* AgRhF4 (P2_1/c): DD-PBE0 theoretical widest band gap in the vicinity of the Fermi level 2.684 eV, theoretical HOMO-LUMO energy gap ΔE_HL 2.684 eV
* Ba2LaTaO6 (R-3), Mg substituting for Ba, 1 in 6: DD-r2SCANH theoretical widest band gap in the vicinity of the Fermi level 6.014 eV, theoretical HOMO-LUMO energy gap ΔE_HL 6.014 eV
* orthorhombic ZnSiN2 (Pna21), Nb substituting for Si, 1 in 8: hybrid DFT (HSE06) theoretical widest band gap in the vicinity of the Fermi level 2.837 eV, theoretical HOMO-LUMO energy gap ΔE_HL 1.561 eV, M_tot per cell 1 μB, largest on-site spin moment 0.503 μB
* 3R graphite (C), substitutional Cl, Cl doping level: 3.12%: B3PW91 (remark: doubtful) theoretical widest band gap in the vicinity of the Fermi level 0.598 eV, M_tot per cell 1 μB [experiment: undoped C (diamond, Fd-3m): band gap 5.5 eV (bulk)]
* InGaAlAs3 (P3m1): hybrid DFT (HSE06) theoretical widest band gap in the vicinity of the Fermi level 0.985 eV, theoretical HOMO-LUMO energy gap ΔE_HL 0.985 eV
* KBr3 (R-3m): hybrid DFT (HSE06) theoretical widest band gap in the vicinity of the Fermi level 3.224 eV, theoretical HOMO-LUMO energy gap ΔE_HL 3.224 eV
* SnSb2Te4 (R-3m): DFT-PBEsol theoretical widest band gap in the vicinity of the Fermi level 0.272 eV, theoretical HOMO-LUMO energy gap ΔE_HL 0.272 eV
* K3YB2O6 (Pnnm), Al-on-B substitution, Al doping level: 25%: hybrid DFT (HSE06) theoretical widest band gap in the vicinity of the Fermi level 4.215 eV, theoretical HOMO-LUMO energy gap ΔE_HL 4.215 eV
* tetragonal zircon BiVO4: DD-RSH-CAM theoretical widest band gap in the vicinity of the Fermi level 4.587 eV, theoretical HOMO-LUMO energy gap ΔE_HL 4.587 eV
* La2ScFeO6 (P-1): hybrid DFT (HSE06) (remark: not the ground state) theoretical widest band gap in the vicinity of the Fermi level 3.374 eV, theoretical HOMO-LUMO energy gap ΔE_HL 3.374 eV, largest on-site spin moment 4.170 μB
* Th2N2S (P-3m1): hybrid DFT (HSE06) theoretical widest band gap in the vicinity of the Fermi level 2.454 eV, theoretical HOMO-LUMO energy gap ΔE_HL 2.454 eV
* SrCF (C2/m), Si-on-C substitution, substitution level 1/8: hybrid DFT (HSE06) theoretical widest band gap in the vicinity of the Fermi level 3.191 eV, theoretical HOMO-LUMO energy gap ΔE_HL 3.191 eV
* MgGaAlSe3Te (P1), neutral Ga on the Te site, 35-atom supercell: DD-PBE0 theoretical widest band gap in the vicinity of the Fermi level 1.340 eV, theoretical HOMO-LUMO energy gap ΔE_HL 1.340 eV, M_tot per cell 1 μB, largest on-site spin moment 0.204 μB
* Be13AsTe12 (P1), widely separated impurity pair: r2SCAN+D3(BJ) theoretical widest band gap in the vicinity of the Fermi level 2.028 eV, theoretical HOMO-LUMO energy gap ΔE_HL 0.000 eV
* WMo2Te6 (P-6m2), neutral Te vacancy (site 1 of 3), 36-atom supercell: LC-ωPBE theoretical widest band gap in the vicinity of the Fermi level 4.715 eV, theoretical HOMO-LUMO energy gap ΔE_HL 4.715 eV
* WMo2Se6, freestanding sheet: hybrid DFT (HSE06) theoretical widest band gap in the vicinity of the Fermi level 2.075 eV, theoretical HOMO-LUMO energy gap ΔE_HL 2.075 eV
* AgInSe2 (R-3m), Co-on-In substitution, substitution level 1/7: HISS theoretical widest band gap in the vicinity of the Fermi level 0.814 eV, theoretical HOMO-LUMO energy gap ΔE_HL 0.814 eV [experiment: undoped AgInSe2 (I-42d): band gap 1.18 eV]
* MgPb3Sn2S6 (P3m1), Ag-on-Pb substitution (site 1 of 3), substitution level 1/9: DFT (r2SCAN) theoretical widest band gap in the vicinity of the Fermi level 0.469 eV, theoretical HOMO-LUMO energy gap ΔE_HL 0.000 eV
* Ba2CN2Br2 (C2/m): HSEsol theoretical widest band gap in the vicinity of the Fermi level 4.849 eV, theoretical HOMO-LUMO energy gap ΔE_HL 4.849 eV
* 6H-perovskite Ba3LaRu2O9, N-on-O substitution (6-fold site), substitution level 1/18: hybrid DFT (HSE06) theoretical widest band gap in the vicinity of the Fermi level 0.852 eV, theoretical HOMO-LUMO energy gap ΔE_HL 0.852 eV, M_tot per cell 7 μB, largest on-site spin moment 1.590 μB
* CdCN2 (R-3m): GW (G₀W₀@r2SCAN) theoretical widest band gap in the vicinity of the Fermi level 3.893 eV, theoretical HOMO-LUMO energy gap ΔE_HL 3.893 eV
* Pb6S5Te (P-3m1), neutral S vacancy (site 3 of 3), 36-atom supercell: hybrid DFT (HSE06) theoretical widest band gap in the vicinity of the Fermi level 0.476 eV, theoretical HOMO-LUMO energy gap ΔE_HL 0.463 eV
* Nb2Tl5S4Cl9 (Immm): DFT (r2SCAN) theoretical widest band gap in the vicinity of the Fermi level 1.787 eV, theoretical HOMO-LUMO energy gap ΔE_HL 1.787 eV
* Cd4Hg3S6Se (R3m), neutral S vacancy (site 6 of 6), 42-atom supercell: hybrid DFT (HSE06) theoretical widest band gap in the vicinity of the Fermi level 0.568 eV, theoretical HOMO-LUMO energy gap ΔE_HL 0.568 eV, M_tot per cell 0.000 μB, largest on-site spin moment 0.000 μB
* In2S3 (R-3c), Cu-on-In substitution, substitution level 1/12: HISS (remark: doubtful) theoretical widest band gap in the vicinity of the Fermi level 1.052 eV [experiment: undoped In2S3 (beta, tetragonal, I41/amd): band gap 2.0 eV (single crystal, optical absorption)]
* Ga4PAs2Sb (Amm2), neutral Ga vacancy (next to 2 As, 1 P and 1 Sb), 32-atom supercell: hybrid DFT (HSE06) theoretical widest band gap in the vicinity of the Fermi level 0.296 eV, theoretical HOMO-LUMO energy gap ΔE_HL 0.000 eV
* Li6UO6 (R-3m): hybrid DFT (HSE06) theoretical widest band gap in the vicinity of the Fermi level 4.146 eV, theoretical HOMO-LUMO energy gap ΔE_HL 4.146 eV
* In6P5As (Pm), S-on-P substitution (site 2 of 5), substitution level 1/10: DFT (r2SCAN) theoretical widest band gap in the vicinity of the Fermi level 0.576 eV, theoretical HOMO-LUMO energy gap ΔE_HL 0.000 eV
* Mg2SnZnO4 (Pm), neutral Zn on the Mg site (site 1 of 2), 32-atom supercell: AM05 theoretical widest band gap in the vicinity of the Fermi level 1.267 eV, theoretical HOMO-LUMO energy gap ΔE_HL 1.267 eV
* La2CoAlO6 (R-3): DFT-PBEsol (remark: doubtful: the cells may be in different spin or electronic states, so their differences needn't come from the stated change) theoretical widest band gap in the vicinity of the Fermi level 0.840 eV
* Tl3PO4 (P6_3), Pb-on-Tl substitution, Pb doping level: 16.7%: optB86b-vdW theoretical widest band gap in the vicinity of the Fermi level 2.257 eV, theoretical HOMO-LUMO energy gap ΔE_HL 0.000 eV
* TlIn4I5 (C2/m): DD-r2SCANH theoretical widest band gap in the vicinity of the Fermi level 2.228 eV, theoretical HOMO-LUMO energy gap ΔE_HL 2.228 eV